Simulation summary

compound	space group	system	experimental value	method	remark	result
LaPd5	F-43m	-	-	SevenNet-0 (machine-learned potential)	-	VRH shear modulus G 30.31 GPa; VRH Young's modulus 83.56 GPa; elastic stiffness coefficient c11 143.1 GPa; elastic stiffness coefficient c12 100.3 GPa; elastic stiffness coefficient c44 38.24 GPa; Poisson's ratio (Hill) 0.378
Lu2Pd3ZnSi4	P-4m2	-	-	r2SCAN	-	VRH shear modulus G 46.96 GPa; VRH Young's modulus 126.4 GPa; elastic stiffness coefficient c11 194.4 GPa; elastic stiffness coefficient c12 83.54 GPa; elastic stiffness coefficient c13 123.1 GPa; elastic stiffness coefficient c33 187.3 GPa
Sc2TaNbO8	Pnc2	under biaxial strain of +2.4% in the (001) plane, other dimensions fixed	-	HSE06	-	computed lowest direct bandgap 4.402 eV
Ti6PdSe2	P-62m	-	-	PET-OMat-S (machine-learned potential)	-	mean atomic volume 16.4 Å^3/atom
Pb2TiRuO6	P4/mmm	-	-	PBEsol	doubtful	mean atomic volume 12.0 Å^3/atom
Ru3CuCo3	R3m	-	-	PBEsol	-	DOS within ~0.2 eV of E_F 1.210 states/eV per atom; degree of spin polarisation around E_F -14.18 %; maximum local spin moment 1.489 μ_B
Hf4Pt4Zn3Cd	P-1	-	-	SCAN+rVV10	-	DOS within ~0.4 eV of E_F 0.373 states/eV per atom
SrEu4Mg	P4/mmm	-	-	r2SCAN	-	elastic stiffness coefficient c44 14.20 GPa; maximum local spin moment 7.510 μ_B; Poisson's ratio (Hill) 0.261; speed of sound (longitudinal, polycrystalline) 2.388 km s⁻¹; transverse sound velocity v_t of the polycrystalline aggregate 1.358 km s⁻¹; Debye temperature Θ_D from the average sound velocity 129.8 K
Na2Bi2O2SSe	P4mm	-	-	revM11	-	computed band gap 6.24 eV
Mn2InGa	P4/mmm	-	-	SevenNet-l3i5 (machine-learned potential)	-	min. optical phonon freq. at Γ (imag. as negative) 74.94 cm^-1
Rb3KCu2Sb2	Pm	-	-	r2SCAN	-	m_e* 0.45 m_0
BaNiO2	P3121	spins parallel	BaNiO2 (Cmcm): volume = 15.66 Å³/atom (diffraction)	PBEsol	-	mean atomic volume 15.8 Å^3/atom